Ni3Pd, (111) film, about 8 Å thick / DFT-PBE / cell parameter a 5.155 Å / avg. NN distance r<sub>NN</sub> 2.525 Å / separation of the outermost nuclei along the surface normal 6.436 Å
dimanganese phosphide in P-62m, #189, (10-10)-oriented surface, film 20.8 angstroms in thickness / PET-OMat-S (machine-learned potential) / E<sub>surf</sub> 1.96 J/m^2
Ag in Fm-3m, (001) surface, 12.2 Å film / DFT-PBE / calculated VBM–CBM gap 0.00 eV; vs experimental value: bulk Ag (Fm-3m): band gap = 0 eV (a metal, no gap)
SbAlSe<sub>3</sub> in P3m1, #156, antimony-site titanium, doped with 25% titanium / PBE+D3(BJ) (remark: doubtful: the moment doesn't fit the electron count, so bands are partly filled on this k-mesh) / net spin magnetic moment per cell 0.777 μ_B / largest local spin magnetic moment μ<sub>spin</sub> 0.695 μ_B
WZ aluminum arsenide / PBE0@PBE / calculated VBM–CBM gap 3.06 eV; vs experimental value: AlAs (cubic, F-43m): band gap = 2.16 eV (indirect)
GaAlO<sub>3</sub> in R-3, #148, (11-20)-oriented surface, film 4.9 angstroms in thickness / MACE-MPA-0 (machine-learned potential) / E<sub>surf</sub> 1.48 J/m^2
CsAg<sub>3</sub>S<sub>2</sub> in C2/m, #12 / DFT-PBEsol / calculated VBM–CBM gap 0.38 eV
fcc palladium / DFT-PBEsol / cell parameter a 3.873 Å / theoretical density 12.17 g cm⁻³ / avg. NN distance r<sub>NN</sub> 2.738 Å / minimum atomic pair distance r<sub>min</sub> 2.738 Å; vs experimental value: a = 3.882 Å (fcc, 293 K), density = 12.02 g/cm³ (at STP)
CoNiSi<sub>4</sub> in P4/mmm, #123, nickel-site copper, 1-in-4 replacement / DFT-PBE / substitution energy 1.71 eV
In<sub>2</sub>NAs in R3m, #160, (11-20)-oriented surface, film 7.7 angstroms in thickness / WC / ionization potential (IP) 4.74 eV
ordered Hf<sub>0.25</sub>Zr<sub>0.75</sub>O<sub>2</sub> in P1, #1 / MACE-MPA-0 (machine-learned potential) / S-wave velocity of the polycrystalline material 3.499 km s⁻¹ / elastic Debye temperature θ<sub>D</sub> 506.8 K
GeSiCSn in R3m, #160 / DFT-PBE / cell parameter a 3.770 Å / cell length c 18.57 Å
ZrPdSn in F-43m, P substituting for Sn, 1 in 8 / DFT-PBE / substitution energy 0.55 eV
TiSi in Cmmm, (010) surface, 6.3 Å film / AM05 / work function φ 3.28 eV
Cu4Al3 in C2/m, (100) surface, 12.7 Å film / PET-OMAD-S (machine-learned potential) / E<sub>surf</sub> 1.61 J/m^2
TiW<sub>2</sub> in P-3m1, #164, (0001)-oriented surface, film 8.2 angstroms in thickness / DFT-PBEsol / work function φ 4.12 eV
WMoS<sub>2</sub>Se<sub>2</sub> in P-3m1, #164 / PBE+D3(BJ) / cell parameter a 3.212 Å / cell length c 24.86 Å
magnesia in P4<sub>2</sub>/mnm, #136, magnesium-site iron, 1-in-16 replacement / DFT (LDA) / cell parameter a 5.442 Å / cell length c 3.249 Å / avg. dopant–NN distance (4 neighbors) 1.974 Å / ΔV<sub>atom</sub>/V<sub>atom</sub> 0.062 %
2H-SnS2 in P-3m1, sheet, 2 layers / DFT-r2SCAN / conduction band minimum below the vacuum level 5.22 eV; vs experimental value: SnS2 (P-3m1): electron affinity = 4.24 eV
In<sub>2</sub>AlSb<sub>3</sub> in P3m1, #156, neutral vacancy on the indium sublattice (site 1 of 2), pure-element reservoirs, 24-atom supercell / DFT-PBEsol (remark: doubtful) / ΔE<sub>f</sub> 1.96 eV
In<sub>2</sub>CO in P3m1, #156 / DFT-PBE (remark: without LO-TO splitting) / maximum zone-center phonon frequency (no LO-TO splitting) 508 cm^-1
Pt<sub>4</sub>Pd in C2/m, #12, (100)-oriented surface, film 8.0 angstroms in thickness / DFT-PBEsol / avg. NN distance r<sub>NN</sub> 2.665 Å / slab thickness between the outermost nuclei 6.827 Å / minimum atomic pair distance r<sub>min</sub> 2.656 Å
ordered Sn<sub>0.125</sub>Si<sub>0.375</sub>Ge<sub>0.5</sub> in Pmm2, #25, germanium-site arsenic (next to 2 Si and 2 Sn), 1-in-16 replacement / DFT-PBEsol / cell parameter a 4.000 Å / unit-cell edge length b 8.100 Å / cell length c 5.683 Å / avg. dopant–NN distance (4 neighbors) 2.545 Å / ΔV<sub>atom</sub>/V<sub>atom</sub> 0.140 %
Mn2AlB2 MAB phase in Cmmm / DFT-PBE / magnetic moment per atom 0.15 μB per atom